First-principles data

DFT-PBEsol gives TaTiC$_2$ in P4/mmm a shear modulus (Hill average) of 214.7 GPa, a Young's modulus (Hill average) of 522.8 GPa, a highest zone-centre vibration of the computed cell of 647.6 cm⁻¹, an energy of mixing from TaC and TiC in the Fm-3m structure of -66.28 meV/atom, a Poisson's ratio (Hill average) of 0.217 and a longitudinal speed of sound in a polycrystal of 7.707 km/s.
In the lab, unstrained GaN (P63mc) shows a shear modulus of 118 GPa, a Young's modulus of 295 GPa (nanoindentation), a Poisson's ratio of 0.183 (298 K) and a longitudinal speed of sound of 7.8 km/s (from the single-crystal elastic constants). DFT-PBEsol gives wurtzite GaN in P6$_3$mc (ε$_{biax}$ = -0.8% in the (11$\bar{2}$0) plane) a shear modulus (Hill average) of 107.0 GPa, a Young's modulus (Hill average) of 272.2 GPa, an energy relative to the unstrained cell of 2.186 meV/atom, a Poisson's ratio (Hill average) of 0.272 and a longitudinal speed of sound in a polycrystal of 7.438 km/s.